[DFT-PBEsol] CsK2TlCl4 (P2/m, no. 10), +0.5% isotropic strain within the (010) plane: electron effective mass = 0.67 m0
[DFT-PBEsol] PdSiTe (Pca2_1, no. 29) (remark: without LO-TO splitting): highest Γ-point phonon frequency = 341 cm⁻¹
[DFT-HSE06] Ca2NiCu3Ga4 (P-4m2, no. 115) (remark: doubtful: it includes the strain energy of another functional's geometry): formation energy per atom = -0.32 eV/atom
[DFT-r2SCAN] molybdenum mononitride (P6_3/mmc, no. 194), (11-20) in-plane biaxial strain of -1.5%, no out-of-plane cell relaxation: mean nearest-neighbour distance = 2.129 Å, shortest center-to-vertex distance in the Mo coordination polyhedron = 2.112 Å, maximum first-shell bond length around molybdenum = 2.185 Å
[DFT-r2SCAN] CuInSe2 (R-3m), +3% biaxial strain in the (0001) plane: out-of-plane strain ε_⊥ for the (0001) orientation = -2.509 %
[r2SCAN+D3(BJ)] Mo3S3Se2Te (Cm, no. 8): formation energy per atom = -0.81 eV/atom
[DFT-PBEsol] CaLi4P2 (R-3m, no. 166): directionally averaged hole effective mass (harmonic mean) = 0.405 m0
[DFT-r2SCAN] MgCu4Sn-type MgYNi4, +2% [110] uniaxial strain: DOS near E_F (about ±0.2 eV) = 0.766 states/eV per atom, E_strained − E_unstrained = 2.576 meV atom⁻¹, axial stress under uniaxial loading (tensile positive) = 3.074 GPa
[DFT (LDA)] VNi2Si2 (I4/mmm, no. 139) (remark: doubtful: it includes the strain energy of another functional's geometry): formation energy per atom = -0.44 eV/atom
[DFT-PBEsol] Ca2MgSi2Se7 (P-42_1m, no. 113): average volume per atom = 26.6 Å³/atom
[DFT-HSE06] chalcopyrite magnesium germanium phosphide: calculated E_g (direct) = 2.128 eV; vs experimental value: MgGeP2 (sphalerite, F-43m): band gap 2.0 eV
[DFT-HSE06] magnesium metagermanate (Pbca, no. 61), -2.25% isotropic strain within the (001) plane: frequency of the lowest Γ-point optical mode (negative values denote imaginary frequencies) = 59.75 cm⁻¹
[DFT-PBEsol] Zr2Pt2GaAl (P-6m2), +6.75% shear strain between [1-100] and [0001]: DOS near E_F (about ±0.2 eV) = 0.540 states/eV per atom, E_strained − E_unstrained = 9.804 meV atom⁻¹, shear stress = 2.975 GPa
[rev-vdW-DF2] lead(II) oxide (P4/nmm, no. 129): average volume per atom = 18.8 Å³/atom; vs experimental value: volume 19.63 Å³/atom (78 K, diffraction)
[DFT-PBEsol] HfTaV2O6 (R3, no. 146), at 5 GPa: average volume per atom = 10.6 Å³/atom
[MACE-MPA-0 (machine-learned potential)] LuNi4Ga2Al (R-3m, no. 166), +0.5% isotropic strain within the (10-10) plane: E_strained − E_unstrained = 0.228 meV atom⁻¹, average in-plane normal stress (+ tensile, − compressive) = 0.540 GPa